Simulation summary

Crystal, Symmetry, Case, Functional, Remark, Result, experiment
CdFr2H4, "I4/mmm, tetragonal", sheared by +5.4% between the [001] and [110] axes, DFT-r2SCAN, without LO-TO splitting, maximum zone-center phonon frequency (no LO-TO splitting) 1096 cm^-1, -
RbCl3, "R-3m, rhombohedral", -, DFT-PBEsol, without LO-TO splitting, maximum zone-center phonon frequency (no LO-TO splitting) 273 cm^-1, -
GaPO4, "I-4, tetragonal", -, PBEsol+U, -, mean atomic volume 14 Å³ per atom, "GaPO4 (P3121): volume = 12.74 Å³/atom (293 K, diffraction)"
Ca2LaAl9, R-3m, -, DFT-PBEsol, -, D(E) averaged from about 0.4 eV below to about 0.4 eV above EF 0.462 states/eV per atom; Voigt–Reuss–Hill shear modulus 41.34 GPa; E_VRH 102.9 GPa; elastic stiffness coefficient c11 123.7 GPa; elastic stiffness coefficient c12 40.99 GPa; elastic stiffness coefficient c13 35.36 GPa, -